Calculations on Li2O6SnW (R3, No. 146) with PBE yield a formation energy per atom of -1.99 eV/atom.

Calculations on PbPt6Si2 (P-62m, No. 189) with optB88-vdW yield a density of states N(E) averaged over approximately EF ± 0.2 eV of 0.215 states/eV per atom.

With PET-OMAD-S (machine-learned potential), we obtain for O9ReW2 (Cmmm, No. 65) a cell volume per atom of 13.6 A^3/atom.

Calculations on 10H-zinc sulphide (at 4.5 GPa) with PBE yield a calculated smallest valence-to-conduction band gap at the same k-point of 2.276 eV. Experiment gives ZnS (cubic, F-43m) at ambient pressure a band gap of 3.68 eV (298 K).

With PBEsol, we obtain for Al2GaIn2P5 (R3m, No. 160) a formation energy per atom of -0.37 eV/atom.

With PBEsol, we obtain for HfSi6Ti5 (Pmmm, No. 47) (at 20 GPa) a density of states N(E) averaged over approximately EF ± 0.4 eV of 0.498 states/eV per atom.

With PBE+D3, we obtain for O4SiSn (Pmma, No. 51) (remark: doubtful: it includes the strain energy of another functional's geometry) a formation energy per atom of -1.90 eV/atom.

With PBEsol, we obtain for cubic cesium tin iodide (Pm-3m, No. 221) a cell volume per atom of 46.7 A^3/atom. In the lab, CsSnI3 (Pnma) shows a volume of 43.59 Å³/atom (300 K, diffraction).